First-principles data

RbCdCl₃ (Pnma, #62)
functional: the study of doping limits (r²SCAN, against HSE06's band edges)
depth of the n-type pinning level below the bottom of the conduction band: 0.81 eV
VBM-referenced Fermi energy at the hole-doping limit: 0.45 eV

Ba₅(PO₄)₃F (P6₃/m, #176)
functional: r²SCAN+rVV10
shear modulus of elasticity: 31 GPa
modulus of elasticity: 82 GPa

Ca₂Pt₇HgP₃(118) (I-4m2, #119)
functional: r²SCAN
specific surface energy: 1.16 J/m²

Mn₃Fe (Pmmm, #47), double counting: fixed, kelvin: 600
functional: r²SCAN+DMFT at 600 K with a fixed double counting
relative DMFT spectral weight of the magnetic ions at the poorer gap edge (taken as 0 for no gap or a gap set by a wide band): 0.00 %

CsTl₃Sn (Cmcm, #63)
functional: r²SCAN
net spin moment: 0.00 μB/atom

LaCuSb₂ (P4/nmm, #129)
functional: r²SCAN+rVV10
heat of formation: -0.84 eV per atom

BaGaF5 (P212121), start: r²SCAN
functional: GW (G0W0 from r²SCAN)
theoretical band-gap energy: 10.81 eV

Sr₂Pd₇ZnP₃ (I-4m2, #119)
functional: r²SCAN
net spin moment: 0.00 μB/atom

Zr₄GaC₂ (Cmcm, #63)
functional: r²SCAN
elongation of the Wulff shape: 1.01
particle flatness (Wulff model): 1.03
area fraction of the dominant facet family in the Wulff shape: 44 %
area-averaged γ of the equilibrium crystal shape (ECS): 1.942 J/m²
formation energy of a 5-nanometer particle: -0.561 eV per atom
sphericity Ψ of the equilibrium particle shape: 0.91

Ga₃AlO₆ (P-1, #2), W replacing Ga (W_{Ga})
functional: the study of a defect in HSE06 (with r²SCAN's lattice and size correction)
donor ionisation energy EC − ED calculated with HSE06: 0.83 eV
deepest defect level from the nearest band edge (HSE06): 1.98 eV

La4Sb3S (R-3m), (01-18) surface
functional: r²SCAN
non-dissociative NH₃ adsorption energy with the r2SCAN functional: -0.86 eV

BaCo2B2 (I4/mmm)
functional: r²SCAN
heat of formation: -0.22 eV per atom

B3 ZnO
functional: HSE06 with spin-orbit coupling where it matters, at 300 K
m*_DOS,h (HSE06): 2.88 m₀

BaPt5Si2 (Immm), (110) surface
functional: r²SCAN
remark: perhaps lowered by a distortion
specific surface energy: 0.96 J/m²

TlHfF₅ (P2₁/c, #14)
functional: a fit to the RPA's screening (on r²SCAN's bands)
inverse screening radius: 1.35 Å⁻¹

zinc-blende CdTe
functional: r²SCAN+rVV10
mean atomic volume: 34.6 Å3/atom
observed: volume 34.01 Å³/atom (diffraction)